HSE gives Rb<sub>4</sub>SSe<sub>4</sub>Te (Cm) ((100) biaxial strain, ε<sub>∥</sub> = +2.4%, ε<sub>⊥</sub> = 0) a calculated E<sub>gap</sub> of 1.79 eV.
HSE06+D3(BJ) predicts that HfNbS<sub>6</sub>Sn (Cm) has a calculated E<sub>gap</sub> of 0.00 eV.
r2SCAN+D3(BJ) gives I<sub>6</sub>NbV (P-31m) (+0.75% [11-20] uniaxial strain) (remark: doubtful: the gap is so narrow that the bands may be crossed or inverted) a calculated E<sub>gap</sub> of 0.08 eV.
GGA-PBEsol predicts that Sr2CaNBi (P4/mmm) has a calculated E<sub>gap</sub> of 0.00 eV.
GGA-PBEsol gives Mo<sub>2</sub>O<sub>8</sub>PbSr (I-4) (-0.8% [001] uniaxial strain) a calculated E<sub>gap</sub> of 2.87 eV.
HSE06+D3(BJ) gives BrIrS (Pmmn) a calculated E<sub>gap</sub> of 1.14 eV.
MS-B86bl predicts that AgIn<sub>5</sub>La (P4/mmm) ((001) plane strained biaxially by -0.75%) has a calculated E<sub>gap</sub> of 0.00 eV.
HSE predicts that SrCa5Pt3Li3 (Cm) has a calculated E<sub>gap</sub> of 0.00 eV.
r²SCAN predicts that BaFe<sub>2</sub>O<sub>6</sub>Sr (P4/mmm) (all spins aligned parallel) has a calculated E<sub>gap</sub> of 0.00 eV.
LAK gives Cd2GeSe4 (I-42m) a calculated E<sub>gap</sub> of 2.06 eV.
HSEsol gives Ba3RhC3N3 (P63/m) a calculated E<sub>gap</sub> of 0.97 eV.
r²SCAN gives HgPbSeTe (P4mm) (cell parameters taken from PbSnSeTe) a calculated E<sub>gap</sub> of 0.00 eV.
AM05 predicts that O<sub>8</sub>PSbSrZr (Cm) has a calculated E<sub>gap</sub> of 3.08 eV.
Experiment gives Ta2O5 (Amm2) a band gap of 4.0 eV (powder, diffuse reflectance). HSE predicts that Ta2O5 (C2/m) has a calculated E<sub>gap</sub> of 4.73 eV.
vdW-DF2 predicts that O<sub>5</sub>Sc<sub>2</sub>Sr<sub>2</sub> (P4/mmm) has a calculated E<sub>gap</sub> of 2.06 eV.
GGA-PBEsol predicts that Ca<sub>4</sub>O<sub>10</sub>Zr<sub>3</sub> (I4/mmm) (under 6 GPa) has a calculated E<sub>gap</sub> of 3.10 eV.
HSE gives orthorhombic Lu4AsTe3 (Cmmm) a calculated E<sub>gap</sub> of 0.00 eV.
vdW-DF3-opt1 predicts that CS<sub>2</sub> (Pbcn) (under 2 GPa) has a calculated E<sub>gap</sub> of 1.96 eV.
HSE gives Al<sub>2</sub>As<sub>3</sub>Ga<sub>2</sub>Sb (P3m1) a calculated E<sub>gap</sub> of 0.78 eV.
vdW-DF3-opt2 gives AgCrZr<sub>2</sub> (P4/mmm) ((001) plane strained biaxially by +1%) a calculated E<sub>gap</sub> of 0.00 eV.
In the lab, SiC (R3m) shows a band gap of 3.02 eV (15R, 0 K, indirect). HSE gives 15R-SiC (R3m) a calculated E<sub>gap</sub> of 2.88 eV.
When BiS2 (monoclinic high-pressure phase, C2/m) is measured, the band gap is 1.1 eV (powder, UV-Vis-NIR spectroscopy). HSE06+D3 gives BiS2 (C2/m) a calculated E<sub>gap</sub> of 1.91 eV.
GGA-PBEsol gives LiNaS<sub>4</sub>Sc<sub>2</sub> (P3m1) ((0001) plane strained biaxially by -3%) a calculated E<sub>gap</sub> of 1.04 eV.
PBEsol+SOC predicts that LuOSn (P4/nmm) has a calculated E<sub>gap</sub> of 0.00 eV.